Sc5Sb4Se (Immm); r2SCAN+rVV10 (remark: 100% if the elements aren't told apart); Wulff area fraction of the main facet family 67 %
rhombohedral PbHf(BO3)2 (R-3); r2SCAN (remark: without LO-TO splitting); maximum zone-center phonon frequency (no LO-TO splitting) 1250 cm⁻¹
tetragonal Fe2Pt (I4/mmm); r2SCAN; cell volume per atom 13.2 Å3/atom
tetragonal Fe4Ni15Sn (P4/m); r2SCAN; average surface energy of the equilibrium crystal shape 2.18 J/m2; Wulff area fraction of the main facet family 60 %; degree of flatness of the equilibrium particle shape 1; elongation of the equilibrium crystal shape 1.032; degree of sphericity of the equilibrium crystal habit 0.94; energy of formation of a 5 nm nanocrystal 0.079 eV/atom
orthorhombic TiGeO4 (Cmcm); r2SCAN; shear modulus of elasticity 65 GPa; Young's modulus (Y) 162 GPa
monoclinic Cs3Bi7Se12 (Cm); HSE06; calculated minimum direct energy gap 1.16 eV; calculated SOC-corrected band gap 0.58 eV
monoclinic Cu2GeSe2S (Cc); r2SCAN+rVV10; average surface energy of the equilibrium crystal shape 0.54 J/m2; Wulff area fraction of the main facet family 20 %; degree of flatness of the equilibrium particle shape 1.06; elongation of the equilibrium crystal shape 1.06; degree of sphericity of the equilibrium crystal habit 0.93; energy of formation of a 5 nm nanocrystal -0.222 eV/atom
chalcopyrite BeSnAs2 (I-42d); r2SCAN; formation enthalpy -0.25 eV/atom
ScNi4As2 (P42/mnm); r2SCAN; cell volume per atom 13.2 Å3/atom
MnP-type rhodium silicide; r2SCAN; formation enthalpy -0.84 eV/atom [expt.: RhSi (P213): formation enthalpy = -122.17 kJ/mol]
orthorhombic CaTi2N3 (Immm); revTPSS; density 4.16 g cm⁻³; DOS at EF 0.39 per eV per atom
LaRh3Ga2 (P6/mmm), (0001) surface, sites: 2; the study of adsorption in the RPA (on RPBE's orbitals and structures); RPA site-preference energy of CO (top minus best other site) 0.28 eV
beta-B2O3 (Cmc21); r2SCAN; bulk modulus B 174 GPa [expt.: bulk modulus = 169 GPa (powder, synchrotron X-ray diffraction in a diamond anvil cell)]
spinel zinc ferrite; r2SCAN+rVV10; net spin moment 0.00 μ_B/atom
monoclinic Er2UCo2 (C2/m); r2SCAN; cell volume per atom 19.6 Å3/atom
rhombohedral Ca7YCo2O12 (R3); r2SCAN+U; density 4.23 g cm⁻³